At the DFT (r2SCAN) level, tetragonal ZrTiAl6 (I4mm) (1 + 1 superlattice) shows a D(E) averaged from about 0.4 eV below to about 0.4 eV above EF of 0.295 states/eV per atom.

According to DFT-PBEsol, trigonal TaTi (P-3m1) (2 + 2 superlattice) has a D(E) averaged from about 0.4 eV below to about 0.4 eV above EF of 1.357 states/eV per atom.

According to DFT (r2SCAN), Mo2IrCo (I4/mmm) has a D(E) averaged from about 0.4 eV below to about 0.4 eV above EF of 0.601 states/eV per atom.

According to DFT (r2SCAN), hexagonal VSb (P6/mmm) has a D(E) averaged from about 0.4 eV below to about 0.4 eV above EF of 0.768 states/eV per atom.

According to BEEF-vdW, monoclinic Ti2W2Co2CuAg (Pm) (2 + 2 superlattice) has a D(E) averaged from about 0.4 eV below to about 0.4 eV above EF of 0.827 states/eV per atom.

According to WC, Mo4Rh2CoNi (Pmm2) (1 + 1 superlattice) (remark: doubtful: the average over energy may be far from the value at the Fermi level itself, and can even change the other way) has a D(E) averaged from about 0.4 eV below to about 0.4 eV above EF of 0.803 states/eV per atom.

According to DFT (r2SCAN), Zr2CuAsP (P3m1) (2 + 2 superlattice) has a D(E) averaged from about 0.4 eV below to about 0.4 eV above EF of 0.416 states/eV per atom.

At the DFT (r2SCAN) level, orthorhombic PrNi2In (Pmma) shows a D(E) averaged from about 0.4 eV below to about 0.4 eV above EF of 0.886 states/eV per atom, a spin polarization near the Fermi level of 35.58 % and a maximum atom-resolved spin moment of 2.045 μ_B.

According to HISS, cubic NiSi2 (Fm-3m) has a D(E) averaged from about 0.4 eV below to about 0.4 eV above EF of 0.218 states/eV per atom, a Hill-averaged shear modulus GH of 59.23 GPa, a Young's modulus (Voigt–Reuss–Hill average) of 159.8 GPa, an elastic stiffness coefficient c11 of 213.5 GPa, an elastic stiffness coefficient c12 of 157.2 GPa and an elastic stiffness coefficient c44 of 96.90 GPa.

At the DFT-PBEsol level, Cd2Ti4SiC (P2/m) (1 + 1 superlattice) shows a D(E) averaged from about 0.4 eV below to about 0.4 eV above EF of 0.636 states/eV per atom.

According to DFT-PBEsol, trigonal Al2SbAs (P-3m1) (2 + 2 superlattice) has a D(E) averaged from about 0.4 eV below to about 0.4 eV above EF of 0.341 states/eV per atom.

At the hybrid DFT (HSE06) level, tetragonal USbTe (P4/nmm) shows a D(E) averaged from about 0.4 eV below to about 0.4 eV above EF of 0.483 states/eV per atom, a spin polarization near the Fermi level of 67.54 % and a maximum atom-resolved spin moment of 2.624 μ_B. Experiment gives USbTe (P4/nmm) an ordered moment of 1.93 μB (tetragonal P4/nmm, single crystal, for U, magnetization).

At the r2SCAN-L level, HgSnSe (Cmme) shows a D(E) averaged from about 0.4 eV below to about 0.4 eV above EF of 0.149 states/eV per atom.

According to HSEsol, AlB2-type NbB2 (P6/mmm) has a D(E) averaged from about 0.4 eV below to about 0.4 eV above EF of 0.286 states/eV per atom.

According to rSCAN, MoPdNi2Ge2 (P4mm) (remark: doubtful: the average over energy may be far from the value at the Fermi level itself, and can even change the other way) has a D(E) averaged from about 0.4 eV below to about 0.4 eV above EF of 0.740 states/eV per atom.

At the DFT (r2SCAN) level, tetragonal ZrNb2Cd (P42/mmc) shows a D(E) averaged from about 0.4 eV below to about 0.4 eV above EF of 1.113 states/eV per atom.